DFT results

Ag3Sb in Pmm2, Zn substituting for Ag (site 3 of 3), 8.33% Zn by GGA-PBEsol => DOS within ~0.4 eV of E_F 0.295 states/eV per atom
RuCuAl4 in P4/nmm by r2SCAN meta-GGA => DOS within ~0.4 eV of E_F 0.400 states/eV per atom
BiSbNi2 in P-6m2 by GGA-PBE => DOS within ~0.4 eV of E_F 0.584 states/eV per atom
Ta2NbN3 in Pmc21, neutral H interstitial, 24-atom cell by GGA-PBE => DOS within ~0.4 eV of E_F 0.173 states/eV per atom
tin copper oxide (Sn3CuO4) in P4mm, Al replacing Cu, 1 out of 4 by r2SCAN meta-GGA => DOS within ~0.4 eV of E_F 0.137 states/eV per atom
intermetallic Fe3Pt2Pd3Ni4 in P2/m by GGA-PBEsol => DOS within ~0.4 eV of E_F 0.916 states/eV per atom, spin polarisation in the vicinity of the Fermi level -51.70 %, largest atomic spin magnetic moment 3.094 Bohr magnetons
rutile ruthenium oxide, N replacing O, 1 out of 16 by GGA-PBEsol (remark: doubtful: the average over energy may be far from the value at the Fermi level itself, and can even change the other way) => DOS within ~0.4 eV of E_F 0.639 states/eV per atom
Sn4Nb4S11ClSe4 in P3m1 by r²SCAN+rVV10 (remark: doubtful) => DOS within ~0.4 eV of E_F 0.322 states/eV per atom
Na4Pd3AuPb4 in C222, neutral Na vacancy, 24-atom cell by GGA-PBEsol => DOS within ~0.4 eV of E_F 0.383 states/eV per atom
CoNiSi4 in Pmmn, Zn substituting for Co, 1 in 4 by GGA-PBE => DOS within ~0.4 eV of E_F 0.264 states/eV per atom
molybdenum ruthenium phosphide (MoRuP) in P31m, neutral interstitial H, simulation box of 27 atoms by SCAN (remark: doubtful) => DOS within ~0.4 eV of E_F 0.661 states/eV per atom
NbWS2Se2 in P3m1, neutral Se-on-W antisite, 24-atom cell by optB88-vdW => DOS within ~0.4 eV of E_F 0.515 states/eV per atom
ζ′-SnAu5, Cu replacing Au (next to 9 Au and 3 Sn), 20% Cu doping by WC => DOS within ~0.4 eV of E_F 0.273 states/eV per atom
hafnium rhenium silicide (HfReSi) in P-62m, Ga replacing Si (9-fold site), 11.1% Ga doping by r2SCAN meta-GGA => DOS within ~0.4 eV of E_F 0.332 states/eV per atom
molybdenum chromium nitride (Mo3CrN4) in P-3m1 by optB88-vdW => DOS within ~0.4 eV of E_F 0.500 states/eV per atom
molybdenum germanide (Mo5Ge3) in I4/mcm by GGA-PBE => DOS within ~0.4 eV of E_F 0.683 states/eV per atom
Hf4CN3 in Pm-3m, neutral interstitial H, simulation box of 32 atoms by revTPSS => DOS within ~0.4 eV of E_F 0.262 states/eV per atom
intermetallic ScAg2 in I4/mmm, Hf replacing Sc, 11.1% Hf doping by GGA-PBE => DOS within ~0.4 eV of E_F 0.431 states/eV per atom
intermetallic TiWAl6 in P4/mmm, neutral Ti-on-W antisite, simulation box of 32 atoms by revPBE => DOS within ~0.4 eV of E_F 0.331 states/eV per atom
osmium nickel boride (OsNi3B4) in Pm by GGA-PBE => DOS within ~0.4 eV of E_F 0.370 states/eV per atom
L10 NiCo by TPSS => DOS within ~0.4 eV of E_F 1.026 states/eV per atom, spin polarisation in the vicinity of the Fermi level -70.12 %, largest atomic spin magnetic moment 1.702 Bohr magnetons; vs experimental value: NiCo (alloy, Fm-3m): ordered moment = 1.8 μB (for Co, neutron diffuse scattering)
intermetallic Au5CuSn6 in P-3m1 by GGA-PBE (remark: doubtful) => DOS within ~0.4 eV of E_F 0.322 states/eV per atom
titanium zirconium niobium oxide (TiZr2NbO8) in Pmmm by GGA-PBE (remark: doubtful) => DOS within ~0.4 eV of E_F 0.318 states/eV per atom
intermetallic BaHfAl4 in F-43m by AM05 => DOS within ~0.4 eV of E_F 0.605 states/eV per atom